Computed values

When TaZrC2 (R-3m) is calculated with PBEsol, the lattice parameter a is 3.209 Å and the unit-cell edge length c is 15.80 Å.
We ran r2SCAN on Al2NiRu (P4/mmm) and found that its DOS near E_F (about ±0.4 eV) is 0.346 states/eV per atom.
We ran PBE+D3(BJ) on a neutral Cu interstitial in trigonal Se (P3221) (27-atom cell) and found that its calculated energy of the lowest unoccupied state relative to the highest occupied state is 0.000 eV.
We ran PBEsol on Si on the P site (Si_P) in CuCaP (P63/mmc) (substituted fraction x = 1/8) and found that its substitution energy is 1.4 eV.
When the (100) face of ordered AlSe0.5S0.5 (Pmn21) (7.5 Å thick) is calculated with LDA, the calculated smallest valence-to-conduction band gap at the same k-point is 1.615 eV.
We ran PBEsol on the (111) surface of HfIr3 (Pm-3m) (4.5 Å film) and found that its mean nearest-neighbor separation is 2.659 Å, its film thickness t from the outermost nuclear positions is 2.334 Å and its minimum atomic pair distance r_min is 2.653 Å.
When a sheet of WSSe (R3m) (1 layer) is calculated with PBEsol (remark: doubtful), the E_vac − E_CBM is 4.0 eV.
When neutral Mo on the Se site (Mo_Se) (site 3 of 3) in MoNbSSe3 (P3m1) (24-atom host supercell) is calculated with rev-vdW-DF2, the average outward displacement of the defect's nearest neighbors is -0.003 Å and the largest atomic shift in the host crystal is 0.296 Å.
We ran PBEsol on the (0001) face of MgGeO3 ilmenite (9.2 Å thick) and found that its surface energy per unit area is 1.0 J m-2.
When a free-standing 2D crystal of Bi2SeTe2 (R3m) (1 ML) is calculated with PBE+D3(BJ), the calculated band gap E_g is 1.1 eV. Measurements on bulk Bi2SeTe2 (kawazulite, rhombohedral tetradymite-type, R-3m) find a band gap of 0.3 eV (single crystal, 295 K, infrared reflectance with Kramers-Kronig analysis).
When the (100) face of CuYAs2 (P4/nmm) (5.8 Å thick) is calculated with SevenNet-0 (machine-learned potential), the surface energy per unit area is 0.9 J m-2.
When the (10-10) face of α-GaN (8.4 Å thick) is calculated with revPBE, the IP is 5.4 eV. Experiment gives GaN (P63mc) an ionisation energy of 7.5 eV (p-type; sum of electron affinity and band gap).
We ran PBE on CoMoSi (F-43m) and found that its magnetic moment per atom is 0.3 μB/atom.
We ran PET-OMat-S (machine-learned potential) on GaAgSeTe (P3m1) and found that its atomic volume is 23 Å^3/atom.
We ran r2SCAN+rVV10 on Pt on the Rh site (Pt_Rh) (12-fold site) in Rh3Si2 (P-3m1) (substituted fraction x = 1/18) (remark: doubtful: it includes the strain energy of another functional's geometry) and found that its substitution energy is 0.2 eV.
When the (11-20) face of CeSrO3 (P3m1) (3.9 Å thick) is calculated with MACE-MPA-0 (machine-learned potential), the surface energy per unit area is 0.7 J m-2.
We ran PBE on Fe2CaPAs (I4mm) (remark: doubtful: it includes the strain energy of another functional's geometry) and found that its heat of formation is -0.6 eV atom⁻¹.
When cubic VC is calculated with r2SCAN, the DOS near E_F (about ±0.2 eV) is 0.524 states/eV per atom and the ⟨v_F⟩ is 4.990 10⁵ m/s.
We ran rev-vdW-DF2 on a free-standing 2D crystal of tungstenite (WS2) (P63/mmc) (thickness of 5 layers) and found that its calculated smallest valence-to-conduction band gap at the same k-point is 1.815 eV. Measurements on WS2 (P63/mmc) find a smallest direct gap of 1.97 eV (roughly, as the A exciton's energy, at an unstated temperature, by spectroscopic ellipsometry, on exfoliated multilayer flakes).
We ran rev-vdW-DF2 on a neutral Fe monovacancy (v_Fe) in VFeTe4 (P-6m2) (24-atom supercell, referenced to the pure elements) and found that its formation enthalpy is 0.8 eV.
When the (110) face of Sn4Pd (Ccce) (8.6 Å thick) is calculated with PBEsol (remark: doubtful), the DOS near E_F (about ±0.2 eV) is 0.465 states/eV per atom.
We ran PBE on Hg on the In site (Hg_In) in ordered CuIn0.5Al0.5O2 (R-3m) (substituted fraction x = 1/4) and found that its lattice parameter a is 3.115 Å, its unit-cell edge length c is 35.21 Å, its mean distance between the dopant and its 6 nearest neighbours is 2.292 Å and its relative change in mean atomic volume is 0.883 %.
We ran LDA on the (11-20) face of NaNCO (R3m) (5.2 Å thick) and found that its E_vac − E_CBM is 1.8 eV.
When a free-standing 2D crystal of MoTaSe4 is calculated with revPBE, the workfunction is 5.3 eV.
When a neutral As monovacancy (V_As) in ordered InSb0.5As0.5 (P-4m2) (32-atom supercell, referenced to the pure elements) is calculated with PBE, the formation enthalpy is 2.1 eV.
We ran HSE06@PBE on GaAl2N3 (Imm2) and found that its calculated smallest valence-to-conduction band gap at the same k-point is 4.589 eV. As measured, GaAl2N3 (alloy, P63mc) has a band gap of 4.87 eV (film, optical transmittance and reflectance).
When K2O (P-3) is calculated with PBE+D3(BJ), the average electron effective mass is 0.36 m₀.
When the (100) face of Pt2Ge3 (Pnma) (8.2 Å thick) is calculated with PBE, the workfunction is 4.8 eV.
We ran PBEsol on a neutral Se monovacancy (V_Se) (site 3 of 3) in a sheet of Pt2SnS3Se3 (27-atom host supercell) and found that its E_vac − E_CBM is 4.9 eV.
We ran r2SCAN on Zn on the Al site (Zn_Al) (site 1 of 2) in Al2Ru4NbTi (P4/mmm) (substituted fraction x = 1/8) and found that its DOS near E_F (about ±0.4 eV) is 0.648 states/eV per atom.
When a free-standing 2D crystal of 1T-SnS2 (thickness of 2 layers) is calculated with PBE+D2, the IP is 6.7 eV. When SnS2 (P-3m1) is measured, the ionisation energy is 6.54 eV.
We ran PBEsol on BaFe2PAs (I4mm) and found that its lattice parameter a is 3.832 Å, its unit-cell edge length c is 12.27 Å, its volumetric mass density is 6.544 g/cc, its mean nearest-neighbor separation is 2.428 Å and its minimum atomic pair distance r_min is 2.176 Å.